DFT results

Formula, Space group, Case, observed, Method, Remark, Result
MgO₂Zn, "Pmn2₁, #31", +3% axial strain in the [010] direction, -, mBJ, -, electron effective mass 0.42 m_e
CoFe₂Ni, "Pmm2, #25", -, -, PET-OMat-S (machine-learned potential), -, V/N 11.4 Å^3/atom
Sn5S7Se3, P3m1, P3m1 order with 10% unlike pairs, "Sn5S7Se3 (alloy, P-3m1): band gap 1.8 eV (indirect absorption edge at 5-300 K)", PBE, -, computed band gap Eg 0.54 eV
CuRb₅Se₃, "P6̄2m, #189", -, -, PBE, without LO-TO splitting, highest Γ-point phonon frequency 166 cm⁻¹
HfS₈SnZr₂, "C2/m, #12", "biaxial ε∥ = -1.5%, (001) plane", -, PBE, -, length of lattice vector a 12.58 angstrom; lattice parameter b 7.298 angstrom; lattice parameter c 7.419 angstrom; ρ_calc 4.340 g/cc; mean nearest-neighbour (NN) spacing 2.563 angstrom; d_min(Sn–first shell) 2.603 angstrom
C₂TaV, "P6̄, #174", at p = 15 GPa, -, PBEsol, -, length of lattice vector a 4.864 angstrom; lattice parameter c 5.803 angstrom; ρ_calc 10.72 g/cc; mean nearest-neighbour (NN) spacing 2.027 angstrom; d_min(V–first shell) 1.976 angstrom; distance from vanadium to the furthest atom in its first coordination sphere 2.050 angstrom
Al₃O₆Sc, "Cm, #8", "biaxial ε∥ = +1.2%, (100) plane", -, mBJ, -, direction-averaged hole mass mh (harmonic mean) 5.186 m_e
hcp cadmium, "P6₃/mmc, #194", "biaxial ε∥ = +2%, (0001) plane", "unstrained Cd (P63/mmc): band gap 0 eV (a metal, no gap)", AM05, -, computed band gap Eg 0.00 eV
NbS₂Se₂W, "P3m1, #156", -, -, PBE+D3(BJ), -, N(E) within ~0.2 eV of EF 0.464 states/eV per atom
CsH₆KO₆Sn, "R3, #146", "biaxial ε∥ = +3%, (0001) plane", -, r2SCAN, -, V/N 11.8 Å^3/atom
Zn2VP2O9, I4cm, -, -, r2SCAN, -, total magnetic moment per atom 0.07 μB/atom
GeSb₂Se₄, -, 2D slab, -, rev-vdW-DF2, doubtful, E_vac − E_CBM 5.75 eV
Pb₂SSe, "P3m1, #156", -, -, MS2, -, electron effective mass 0.32 m_e
CdMg₆O₈Zn, "Cmmm, #65", -, -, MACE-MPA-0 (machine-learned potential), -, wavenumber of the lowest-lying optical phonon at the Brillouin zone centre (negative if imaginary) 108.4 cm⁻¹
molybdenum trioxide, -, 2D slab, -, HSE06, -, E_vac − E_CBM 6.44 eV
AuPb2, I4/mcm, -, -, PBE, -, N(E) within ~0.2 eV of EF 0.391 states/eV per atom
cubic perovskite lanthanum aluminate, -, +3% axial strain in the [110] direction, "unstrained LaAlO3 (R-3c): band gap 5.6 eV (single crystal, optical measurement)", PBE, -, computed minimum direct band gap 3.280 eV
SiC, C2/c, -, -, LDA, "doubtful: the cells may differ in a second way, such as a distortion that only some of them made, so their differences needn't come from the stated change", N(E) within ~0.2 eV of EF 0.098 states/eV per atom
CIn₂Te, "R3m, #160", "biaxial ε∥ = +0.5%, (0001) plane", -, PET-MAD-S 1.6 (machine-learned potential), -, V/N 25.0 Å^3/atom
O₄SiSn, "F4̄3m, #216", -, -, PBE, -, V/N 22.9 Å^3/atom
Ag₃Au, "R3̄m, #166", -, -, PBE, -, V/N 17.7 Å^3/atom
C₅Si₃W₂, "I4̄m2, #119", "biaxial ε∥ = -2%, (001) plane", -, PET-OMAD-S (machine-learned potential), -, V/N 11.1 Å^3/atom
C₂NbSb, -, "2D slab, constrained to the SbVC₂ lattice", -, LDA+U, doubtful, E_vac − E_CBM 5.67 eV
antifluorite lithium telluride, -, -1.5% axial strain in the [001] direction, -, PET-OMAD-S (machine-learned potential), -, "elastic strain energy 0.488 meV/atom; uniaxial stress (+ tensile, − compressive) -0.464 GPa"
Li6SbBi, R-3m, +0.5% biaxial strain in the (0001) plane, -, PBE, -, direction-averaged hole mass mh (harmonic mean) 0.208 m_e; elastic strain energy 0.263 meV/atom; mean in-plane stress σ∥ (positive = tensile) 0.448 GPa
lanthanum copper oxysulfide, "P4/nmm, #129", -3% axial strain in the [110] direction, unstrained LaCuOS (P4/nmm): volume 17.00 Å³/atom (diffraction), WC, -, V/N 16.3 Å^3/atom
cubic AlO₄V₂, -, Imma input geometry, -, r2SCAN+rVV10, not the ground state, computed band gap Eg 0.00 eV
gallium arsenide, -, "(001) in-plane biaxial strain of +3%, no out-of-plane cell relaxation", -, PBEsol, -, elastic strain energy 17.94 meV/atom; mean in-plane stress σ∥ (positive = tensile) 4.065 GPa
AgCdLi₂, "F4̄3m, #216", -, -, PBEsol, -, C44 33.03 GPa
scandium nitride, "F4̄3m, #216", constrained to the GaN lattice, -, PBE, doubtful, direction-averaged hole mass mh (harmonic mean) 1.370 m_e
cubic tin monophosphide, -, -, -, revTPSS, -, V/N 21.2 Å^3/atom
TiSiO4, I-4, -, -, PBEsol, -, Voigt–Reuss–Hill shear modulus 25.40 GPa; aggregate Young's modulus Y (VRH) 70.36 GPa; C11 140.5 GPa; C12 73.00 GPa; C13 91.58 GPa; C33 127.1 GPa